At the DFT-HSE06 level, Hg2MoO4 (P2_1/c) shows a calculated band gap of 3.46 eV.

At the r2SCAN+rVV10 level, NaInGeSiAs4 (I-4) shows a calculated band gap of 0.53 eV.

At the DFT-HSE06 level, KBaPrTeS2 (Cmcm) (remark: 4f levels left out) shows a calculated band gap of 1.22 eV.

According to DFT-HSE06, Zr6MoCl12 (R-3) has a calculated band gap of 1.38 eV.

At the DFT-HSE06 level, defect chalcopyrite CoGa2S4 shows a calculated band gap of 3.19 eV.

At the DFT-HSE06 level, δ-AlO(OH) (Pmn2_1) shows a calculated band gap of 7.86 eV.

According to DFT-r2SCAN, Hf3CoRh2Bi3 (I-4m2) has a calculated band gap of 0.81 eV.

At the G0W0 with spin-orbit coupling level, MoO2F2 (R32) shows a calculated band gap of 5.95 eV.

At the DFT-HSE06 level, Ba2Sr2Ga5AlO12Te (C2) shows a calculated band gap of 3.01 eV.

According to r2SCAN+U, Cs3MoO4 (Pnma) has a calculated band gap of 1.62 eV.

According to DD-r2SCANH with spin-orbit coupling, CuCdZnAlTe4 (I-4) has a calculated band gap of 1.96 eV.

According to DFT-r2SCAN, Mg2Sc3N4 (R-3m) has a calculated band gap of 0.00 eV.

At the DFT-r2SCAN level, Zr2TiIr3Bi3 (I-4m2) shows a calculated band gap of 0.67 eV.

At the r2SCANh level, SrCu2O4 (I4_1/a) shows a calculated band gap of 1.94 eV.

At the evGW0 level, tetragonal YOF shows a calculated band gap of 7.61 eV. Measurements on YOF (R-3m) find a band gap of 7.2 eV (powder).

At the DFT-HSE06 level, Cu2NiGeO4 (C2/m) shows a calculated band gap of 2.18 eV.

At the DFT-HSE06 level, Cs11BaYZr5As12 (P1) shows a calculated band gap of 1.21 eV.

According to HSE06 with spin-orbit coupling, GeAsSe (P-3m1) has a calculated band gap of 0.05 eV.

At the vdW-DF-cx level, Re2C (R3m) shows a calculated band gap of 0.00 eV.

At the DFT-HSE06 level, KGaAl2SnP4 (P6_3mc) shows a calculated band gap of 1.54 eV.

At the DFT-HSE06 level, CaEuCdSb2 (Cmc21) shows a calculated band gap of 0.52 eV.

At the DFT-HSE06 level, Bi2SeS2 (Pnma) shows a calculated band gap of 1.79 eV.

According to DFT-HSE06, Sb4BO6(BO3) (P2_1) has a calculated band gap of 4.68 eV.

According to r2SCAN+rVV10, ZnP8Te (P2_1/m) has a calculated band gap of 0.00 eV.